SevenNet-0 (machine-learned potential) gives MnVCo6Ga4 in C2/m a volume of 11.9 Å³/atom. HSEsol gives MgLaNi2P2 in P-3m1 a volume of 15.4 Å³/atom. DFT-PBEsol gives NaIrF6 in R-3 (uniaxial strain ∥ [1-100]: +1.5%) (remark: doubtful: two programs disagree under PBEsol) a volume of 16.5 Å³/atom. PET-OMat-S (machine-learned potential) predicts that HfNbRuN3 in P312 has a volume of 11.0 Å³/atom. r²SCAN+D3(BJ) predicts that NaAgLiSb in P6_3mc has a volume of 21.3 Å³/atom. DFT (LDA) gives 4H-ZnS (+3.6% isotropic strain within the (0001) plane) a volume of 20.0 Å³/atom. Experiment gives unstrained ZnS (4-layer polytype, P63mc) a volume of 19.81 Å³/atom (diffraction). PET-MAD-S 1.6 (machine-learned potential) gives Rb2NbSeBr3Cl2 in Fmm2 a volume of 31.3 Å³/atom. vdW-DF3-opt1 gives Rb4HCl2Br in P2/m (uniaxial strain ∥ [100]: +1%) a volume of 34.3 Å³/atom. DFT (LDA) gives Ca2PtN2 in I4/mmm a volume of 15.0 Å³/atom. DFT-HSE06 predicts that Fe2Co3Ge in P-3m1 (uniaxial strain ∥ [0001]: -2%) has a volume of 11.6 Å³/atom. vdW-DF3-opt1 predicts that La4CuIn3 in Pmm2 (uniaxial strain ∥ [010]: +1%) has a volume of 29.7 Å³/atom. DFT-PBEsol gives CoNiAl2 in P4/mmm a volume of 11.5 Å³/atom. DFT-HSE06 gives GeSiC in Imm2 (uniaxial strain ∥ [100]: -3%) a volume of 13.9 Å³/atom. vdW-DF-C09 predicts that MgCd2S3 in I-4m2 has a volume of 24.0 Å³/atom. DFT (LDA) predicts that Mg2ScZn in P4mm has a volume of 19.0 Å³/atom. DFT-r2SCAN predicts that SrPb2F6 in Immm has a volume of 16.9 Å³/atom. r²SCAN+rVV10 gives SnPtS3Se in Pm a volume of 21.8 Å³/atom. MACE-MPA-0 (machine-learned potential) gives LaPd2Ga3 in P6/mmm a volume of 19.0 Å³/atom. Experiment gives it a volume of 18.29 Å³/atom (diffraction). DFT-r2SCAN predicts that ordered Cd0.5Hg0.5BiAs in Pm has a volume of 27.4 Å³/atom. CHGNet 0.3.0+D3(BJ) (machine-learned potential) predicts that Ba5P4 in Cmce (+3% biaxial strain in the (001) plane) has a volume of 32.6 Å³/atom. Experimentally, unstrained Ba5P4 (Pnma) has a volume of 32.10 Å³/atom (diffraction). Stillinger-Weber (force field) predicts that CdZn5S4Se2 in P3m1 (pressure: 2 GPa) has a volume of 21.1 Å³/atom. r²SCAN+rVV10 predicts that Cr3WSb8 in P422 (-2.4% isotropic strain within the (110) plane) has a volume of 20.8 Å³/atom. DFT-r2SCAN gives ordered Cd0.625Hg0.375Se0.5Te0.5 in R3m a volume of 32.2 Å³/atom. DFT-r2SCAN gives VNi in P4/mmm a volume of 11.6 Å³/atom. DFT-r2SCAN gives ZrNb3C2N2 in P4/mmm a volume of 11.4 Å³/atom. r²SCAN+rVV10 gives MoVSe2Te2 in P3m1 a volume of 23.1 Å³/atom. PBE0 gives ordered K0.5Na0.5AgC2N2 in P2/m a volume of 21.8 Å³/atom. DFT-HSE06 gives PtPd3 in R-3m a volume of 14.9 Å³/atom. optB88-vdW predicts that IrIn2 in I4/mcm has a volume of 20.8 Å³/atom. DFT-HSE06 gives foordite (SnNb2O6) a volume of 13.0 Å³/atom. As measured, it has a volume of 12.87 Å³/atom (diffraction). DFT-r2SCAN gives NaGaSe2 in I-42d a volume of 26.4 Å³/atom. Hartree-Fock gives NaCaLuH6 in P-6 (at 2.5 GPa) a volume of 11.5 Å³/atom.